First-principles data

PET-OMat-S (machine-learned potential) predicts that SnGeSi2O8 (P1, no. 1) has a volume of 17.2 Å³/atom.
RPBE gives NiSi2 (Fm-3m, no. 225) (-4.5% [001] uniaxial strain) a volume of 13.6 Å³/atom. Experimentally, unstrained NiSi2 (Fm-3m) has a volume of 13.17 Å³/atom (diffraction).
GGA-PBEsol gives IrPt2PdSi4 (Pm, no. 6) (-1.5% [010] uniaxial strain) a lattice constant a of 5.514 Å, a lattice constant b of 3.497 Å, a lattice constant c of 6.020 Å, a density of 11.46 g/cm³, a mean distance to the nearest neighbour of 2.408 Å and a shortest distance from Pd to its first shell of neighbours of 2.402 Å.
MS2 predicts that BaSrHfPbO6 (P4_2/mmc, no. 131) (remark: doubtful: it includes the strain energy of another functional's geometry) has a formation energy of -2.66 eV/atom.
PBE+U gives Li5CrGe2O8 (C2, no. 5) a magnetic moment of 0.19 μB/atom.
GGA-PBE gives HfZr (P-6m2, no. 187) (at a pressure of 3 GPa) a volume of 22.3 Å³/atom.
EAM (force field) gives CoPt2Al2 (Imm2) (remark: without LO-TO splitting) a highest zone-center phonon of 303 cm-1.
GW (G₀W₀@LDA) predicts that orthorhombic BaTiO3 has a theoretical band gap of 3.63 eV. In the lab, BaTiO3 (tetragonal, P4mm) shows a band gap of 3.2 eV (approximate).
GGA-PBEsol gives TiVFe2 (P4/mmm, no. 123) (+2.4% [001] uniaxial strain) a mean transverse strain of -0.776 %.
GGA-PBEsol gives ScBN2 (P3m1) a formation energy of -0.80 eV/atom.
PET-OMat-S (machine-learned potential) predicts that MoPt2Si3 (Pmc2_1, no. 26) (-0.75% [001] uniaxial strain) has an energy relative to the unstrained cell of 0.556 meV/atom and a uniaxial stress, positive in tension of -1.675 GPa.
MACE-MPA-0 (machine-learned potential) predicts that Ir2CoNi5Si8 (Pm, no. 6) (+1% [010] uniaxial strain) has an energy relative to the unstrained cell of 0.233 meV/atom and a uniaxial stress, positive in tension of 0.583 GPa.
GGA-PBE gives TaNb3Co8 (R3m, no. 160) a lattice constant a of 4.752 Å, a lattice constant c of 23.27 Å, a density of 10.19 g/cm³, a mean distance to the nearest neighbour of 2.499 Å, a shortest distance from Co to its first shell of neighbours of 2.363 Å and a longest distance from Co to its first shell of neighbours of 2.389 Å.
MACE-MPA-0+D3(BJ) (machine-learned potential) predicts that La3ReO8 (Cmcm, no. 63) has a formation energy of -3.08 eV/atom.
GGA-PBE gives Co2Al13Cd (Amm2, no. 38) (+0.5% (001) biaxial strain) a theoretical band gap of 0.00 eV.
r²SCAN predicts that Mg3Y2As4 (P-43m, no. 215) has an electron effective mass of 0.43 m_e.
PET-OMat-S (machine-learned potential) gives CdSnPAs (R3m, no. 160) a lowest optical phonon at the zone centre (negative if imaginary) of 46.12 cm⁻¹.
GGA-PBEsol predicts that β-Si3N4 (+1.2% (0001) biaxial strain) has a theoretical band gap of 4.30 eV. As measured, unstrained Si3N4 (γ, spinel, Fd-3m) has a band gap of 5.05 eV (direct).
GGA-PBEsol gives Pt3NiAl4 (R3, no. 146) (-1% [1-100] uniaxial strain) (remark: doubtful) a density of states within about 0.2 eV of the Fermi level of 0.189 states/eV per atom.
optB86b-vdW gives a 2D sheet of CuSnO2 (+0.8% in-plane uniaxial strain perpendicular to the shortest lattice vector) (remark: doubtful) a work function of 5.47 eV.
optB86b-vdW predicts that RbOH (Cmcm, no. 63) (under +1.5% shear between [010] and [001]) has a hole mass (harmonic mean over directions) of 1.924 m_e.
r²SCAN gives CaCl2-type PtO2 (+2.4% (001) biaxial strain) (remark: without LO-TO splitting) a highest zone-center phonon of 670 cm-1. As measured, unstrained PtO2 (α, P-3m1) has a highest zone-centre phonon of 560 cm⁻¹ (Eg, highest of Raman-active modes only, Raman scattering).
PET-MAD-S 1.6 (machine-learned potential) predicts that HfNb2N3 (I4/mmm, no. 139) (+1% [001] uniaxial strain) has a volume of 11.3 Å³/atom.
PBE+D3(BJ) gives 2H-WSSe (under +5.4% shear between [0001] and [11-20]) an energy relative to the unstrained cell of 3.576 meV/atom and a shear stress of 1.043 GPa.